Computed values

TiWGe<sub>2</sub>Si<sub>2</sub> (C2) was studied in LDA, where its N(E) within ~0.2 eV of E<sub>F</sub> equals 0.418 states/eV per atom.
Within WC, L12 MgAg<sub>3</sub> (biaxial ε<sub>∥</sub> = +1.5%, (001) plane) is found to have a N(E) within ~0.2 eV of E<sub>F</sub> of 0.289 states/eV per atom and an average electron speed at the Fermi level of 12.14 10⁵ m/s.
Within r2SCAN, D022 VAl<sub>3</sub> is found to have a N(E) within ~0.2 eV of E<sub>F</sub> of 0.156 states/eV per atom and an average electron speed at the Fermi level of 2.241 10⁵ m/s.
Sr2CeWS6 (P4/mmm) was studied in r2SCAN (remark: doubtful), where its N(E) within ~0.2 eV of E<sub>F</sub> equals 0.458 states/eV per atom and its highest spin moment of any atom equals 0.035 μB.
Within PBE+rVV10L, TiMoSe<sub>2</sub>Te<sub>2</sub> (P-6m2) is found to have a N(E) within ~0.2 eV of E<sub>F</sub> of 0.474 states/eV per atom.
PbNbO3 (Pm-3m) was studied in PBE, where its N(E) within ~0.2 eV of E<sub>F</sub> equals 0.395 states/eV per atom.
ordered Ge<sub>0.5</sub>Si<sub>1.5</sub>C<sub>3</sub> (Cm) (biaxial ε<sub>∥</sub> = -2%, (001) plane) was studied in rSCAN, where its N(E) within ~0.2 eV of E<sub>F</sub> equals 0.160 states/eV per atom.
Within PW91, TiPdGe (P-62m) is found to have a N(E) within ~0.2 eV of E<sub>F</sub> of 0.502 states/eV per atom.
ordered W<sub>0.5</sub>Mo<sub>0.5</sub>Co<sub>3</sub> (P-6m2) was studied in PBEsol, where its N(E) within ~0.2 eV of E<sub>F</sub> equals 0.785 states/eV per atom, its spin polarization around the Fermi energy equals -6.47 % and its highest spin moment of any atom equals 0.308 μB.
Ni was studied in PBE, where its N(E) within ~0.2 eV of E<sub>F</sub> equals 1.673 states/eV per atom, its average electron speed at the Fermi level equals 2.822 10⁵ m/s, its spin polarization around the Fermi energy equals -78.99 % and its highest spin moment of any atom equals 0.656 μB. In experiments on Ni (Fm-3m), the ordered moment is 0.62 μB (for Ni, neutron scattering).
Within PBEsol, CoPdGe (P4/nmm) (cell parameters taken from TiPdGe) is found to have a N(E) within ~0.2 eV of E<sub>F</sub> of 1.061 states/eV per atom, a spin polarization around the Fermi energy of -72.79 % and a highest spin moment of any atom of 0.793 μB.
WMoS6 (Amm2) was studied in LDA, where its N(E) within ~0.2 eV of E<sub>F</sub> equals 0.346 states/eV per atom.
Within PBEsol, ordered ScHf<sub>2.5</sub>Zr<sub>0.5</sub>N (Amm2) (biaxial ε<sub>∥</sub> = -1.5%, (100) plane) is found to have a N(E) within ~0.2 eV of E<sub>F</sub> of 0.636 states/eV per atom, a strain energy of 7.255 meV atom⁻¹ and a mean in-plane stress (negative in compression) of -4.262 GPa.
Pb3Si3C2 (P3m1) was studied in PBE, where its N(E) within ~0.2 eV of E<sub>F</sub> equals 0.398 states/eV per atom.
Within PBEsol, AgCuAuSn (F-43m) is found to have a N(E) within ~0.2 eV of E<sub>F</sub> of 0.223 states/eV per atom and an average electron speed at the Fermi level of 11.14 10⁵ m/s.
Within LDA, TiMoCSn (Pmm2) (at a pressure of 3 GPa) is found to have a N(E) within ~0.2 eV of E<sub>F</sub> of 1.028 states/eV per atom.
Ru6GeAs (R-3m) was studied in PW91, where its N(E) within ~0.2 eV of E<sub>F</sub> equals 1.169 states/eV per atom.
Within PBEsol, Ti2MoRu3Si3 (Amm2) is found to have a N(E) within ~0.2 eV of E<sub>F</sub> of 0.758 states/eV per atom.
HfTiSe2Te2 (P3m1) (-1.5% biaxial strain in the (0001) plane) was studied in LDA, where its N(E) within ~0.2 eV of E<sub>F</sub> equals 0.326 states/eV per atom.
Within r2SCAN, A15 Nb<sub>3</sub>Ge (biaxial ε<sub>∥</sub> = +1%, (110) plane) is found to have a N(E) within ~0.2 eV of E<sub>F</sub> of 1.204 states/eV per atom, a strain energy of 1.472 meV atom⁻¹ and a mean in-plane stress (negative in compression) of 2.176 GPa.
Mn<sub>2</sub>VNbO<sub>6</sub> (R3) was studied in PBEsol (remark: not the ground state; doubtful), where its N(E) within ~0.2 eV of E<sub>F</sub> equals 0.785 states/eV per atom and its spin polarization around the Fermi energy equals -1.05 %.
rock-salt InTe (under biaxial strain of +1% in the (001) plane, other dimensions fixed) was studied in revPBE, where its N(E) within ~0.2 eV of E<sub>F</sub> equals 0.445 states/eV per atom.
ordered Zr<sub>0.5</sub>Ti<sub>0.5</sub>Ge (Pmn2<sub>1</sub>) (cell parameters taken from ZrTiSi<sub>2</sub>) was studied in PBE, where its N(E) within ~0.2 eV of E<sub>F</sub> equals 0.268 states/eV per atom.
Sc2MnSiN4 (P-6m2) was studied in PBE, where its N(E) within ~0.2 eV of E<sub>F</sub> equals 0.246 states/eV per atom, its spin polarization around the Fermi energy equals -39.33 % and its highest spin moment of any atom equals 3.684 μB.